DFT results

## rhombohedral InPO₃ (No. 160)
rev-vdW-DF2 results
remark: without LO-TO splitting
highest phonon wavenumber at q = 0 (without LO–TO splitting): 983 1/cm

## alpha-cristobalite silicon(IV) oxide (No. 96)
DFT (LDA) results
remark: without LO-TO splitting
highest phonon wavenumber at q = 0 (without LO–TO splitting): 1188 1/cm
experiment: highest zone-centre phonon 1196 cm⁻¹ (powder, infrared spectroscopy)

## trigonal Hg₂CdSe₃ (No. 156)
DFT-r2SCAN results
remark: without LO-TO splitting
highest phonon wavenumber at q = 0 (without LO–TO splitting): 183 1/cm

## monoclinic NbTaO₄ (No. 14)
SevenNet-0 (machine-learned potential) results
remark: without LO-TO splitting
highest phonon wavenumber at q = 0 (without LO–TO splitting): 602 1/cm

## Sr2NbZrO6 (P4/mmm)
MACE-MPA-0 (machine-learned potential) results
remark: without LO-TO splitting
highest phonon wavenumber at q = 0 (without LO–TO splitting): 653 1/cm

## rock-salt HfC (Fm-3m), +1.5% biaxial strain in the (110) plane
MACE-MPA-0 (machine-learned potential) results
remark: without LO-TO splitting
highest phonon wavenumber at q = 0 (without LO–TO splitting): 372 1/cm

## hcp elemental ruthenium (No. 194)
GFN1-xTB (tight binding) results
remark: without LO-TO splitting
highest phonon wavenumber at q = 0 (without LO–TO splitting): 197 1/cm

## orthorhombic PdNi₃ (No. 59)
MEAM (force field) results
remark: without LO-TO splitting
highest phonon wavenumber at q = 0 (without LO–TO splitting): 267 1/cm

## tetragonal Ti₃SrBa₂O₉ (No. 99)
SevenNet-0 (machine-learned potential) results
remark: without LO-TO splitting
highest phonon wavenumber at q = 0 (without LO–TO splitting): 810 1/cm

## CdBr₂ (cadmium dibromide), two-dimensional crystal
PBE+D3(BJ) results
remark: without LO-TO splitting
highest phonon wavenumber at q = 0 (without LO–TO splitting): 176 1/cm

## rhombohedral Al₂AsSb (No. 160), under biaxial strain of +1.6% in the (10-10) plane
DFT (LDA) results
remark: without LO-TO splitting
highest phonon wavenumber at q = 0 (without LO–TO splitting): 351 1/cm

## cubic calcium zirconium trioxide (No. 221)
DFT-PBEsol results
remark: without LO-TO splitting
highest phonon wavenumber at q = 0 (without LO–TO splitting): 612 1/cm

## orthorhombic Ni₂PtFe (No. 51)
PET-OMat-S (machine-learned potential) results
remark: without LO-TO splitting
highest phonon wavenumber at q = 0 (without LO–TO splitting): 244 1/cm

## zinc-blende gallium monoarsenide, uniaxially strained by -1.5% along [111]
bond-order (force field) results
remark: without LO-TO splitting
highest phonon wavenumber at q = 0 (without LO–TO splitting): 308 1/cm
experiment: unstrained GaAs (F-43m): highest zone-centre phonon 268.2 cm⁻¹ (far-infrared ellipsometry)

## monoclinic Al₂ZnCuBe₂ (No. 6)
PET-OMat-S (machine-learned potential) results
remark: without LO-TO splitting
highest phonon wavenumber at q = 0 (without LO–TO splitting): 588 1/cm

## tetragonal InCdLa₆C₂ (No. 123)
MACE-MPA-0 (machine-learned potential) results
remark: without LO-TO splitting
highest phonon wavenumber at q = 0 (without LO–TO splitting): 274 1/cm